Simulation summary

Ag5In3Sb4 (No. 25), (001) plane strained biaxially by +0.8% by DFT-PBEsol → longest distance from Ag to its first shell of neighbours 3.378 Å, strain normal to the (001) plane -1.165 %
CrNbCN (R3m), on the lattice of TiNbCN by DFT-PBEsol → net magnetic moment 0.5 μB per atom
alpha-WSi2, under uniaxial strain of -2.25% in the [100] direction by optB88-vdW → calculated band gap 0.0 eV [lab value: WSi2 (hexagonal, P6222): band gap 0.4 eV (film, thermal gap from intrinsic region above 800 K, metastable phase, sheet resistivity vs temperature)]
BiSbSeTe2, sheet, +4.5% uniaxial strain in its plane, at right angles to a shortest lattice vector by DFT-PBEsol → ionization potential 5.2 eV
AgZn2Sn (F-43m) by RPBE → formation energy 0.2 eV per atom
SrTiO3 (P4mm) by vdW-DF → volume 13 Å³ per atom [lab value: SrTiO3 (Pm-3m): volume 11.91 Å³/atom (diffraction)]
MgSiN2 (No. 166) by PET-OMat-S+D3(BJ) (machine-learned potential) → formation energy -1.2 eV per atom
NbCo2Ni (No. 123) by PET-OMat-S (machine-learned potential) → shear modulus (Hill average) 59.98 GPa, Young's modulus (Hill average) 161.7 GPa, elastic constant C11 273.4 GPa, elastic constant C12 117.0 GPa, elastic constant C13 151.1 GPa, elastic constant C33 216.7 GPa
GeBi2Te4 (No. 166), +2% biaxial strain in (0001), no Poisson relaxation by DFT (LDA) → hole mass (harmonic mean over directions) 0.071 m_e, energy relative to the unstrained cell 8.057 meV/atom, mean in-plane stress, positive in tension 1.973 GPa
CrFeAs2 (No. 164) by DFT-PBE → density of states within about 0.2 eV of the Fermi level 0.639 states/eV per atom, mean Fermi velocity 3.487 10⁵ m/s, spin polarisation near the Fermi level 40.43 %, largest spin moment on one atom 2.385 μB
Bi2InSbS6 (R3m) by rVV10 → mean electron effective mass 0.22 electron masses
Sr3Ni3SbAs2 (No. 109) by DFT-PBE → volume 23 Å³ per atom
In2PSb (P-4m2) by DFT-PBEsol → formation energy -0.1 eV per atom
AgCu5Sn2 (No. 25) by DFT-PBEsol → volume 15 Å³ per atom
TaMoCN (No. 8) by DFT-PBEsol → formation energy -0.7 eV per atom
KTl2AsO4 (No. 121) by DFT-r2SCAN → lowest optical phonon at the zone centre (negative if imaginary) 48.94 cm⁻¹
Ta2WPtSi4 (No. 6) by DFT-PBE → density of states within about 0.2 eV of the Fermi level 0.586 states/eV per atom
Hf2SnO6 (No. 164) by DFT-PBEsol → formation energy -2.8 eV per atom
SiS2 (No. 14), (100) plane strained biaxially by +0.5% by PBEsol+D3(BJ) → calculated band gap 2.8 eV
Ti2Pd2GeSi (Pmn21) by DFT-PBE → volume 15 Å³ per atom
Bi2Te3-type In2Te3 by optB88-vdW → density of states within about 0.2 eV of the Fermi level 0.301 states/eV per atom
YAlO3 (R32) by DFT-PBEsol → density 4.811 g/cm³, mean distance to the nearest neighbour 2.007 Å, lattice constant a 5.335 Å, lattice constant c 13.77 Å, mean distance from the Al site to its 6 nearest neighbours 1.978 Å [lab value: YAlO3 (orthorhombic, Pnma): density 5.35 g/cm³ (single crystal, undoped)]
LiBiCr4O8 (No. 119), under uniaxial strain of +2.4% in the [100] direction by DFT-PBEsol → net magnetic moment 0.0 μB per atom
Ga3Al3NAs5 (No. 6), under uniaxial strain of -1.2% in the [001] direction by PET-MAD-S 1.6 (machine-learned potential) → volume 20 Å³ per atom
ZrSnS2Se2, sheet, +2.4% biaxial strain in its plane by DFT-PBE → density of states within about 0.2 eV of the Fermi level 0.173 states/eV per atom, energy relative to the unstrained cell 10.09 meV/atom, mean in-plane stress, positive in tension 1.597 N/m
Hg2STe (P4/mmm) by WC → density of states within about 0.2 eV of the Fermi level 0.515 states/eV per atom, mean Fermi velocity 6.344 10⁵ m/s
tetragonal PbTiO3 (P4mm) by GLLB-SC (remark: doubtful) → mean electron effective mass 1.30 electron masses
W3H8 (No. 65) by PET-OMAD-S (machine-learned potential) (remark: without LO-TO splitting) → highest zone-center phonon frequency 2373 cm⁻¹
MgHfSi2O7 (No. 5) by HSE06@PBE → calculated smallest direct gap 6.636 eV
Ag4CuNiIn2 (Pmm2) by DFT-PBE → volume 17 Å³ per atom
LaAsO4 (No. 141), at p = 16 GPa by DFT (LDA) → lattice constant a 7.048 Å, lattice constant c 6.363 Å, density 5.838 g/cm³, mean distance to the nearest neighbour 1.778 Å, change in volume -9.175 %
CsLiTa2O6 (No. 225) by DFT-PBEsol → volume 13 Å³ per atom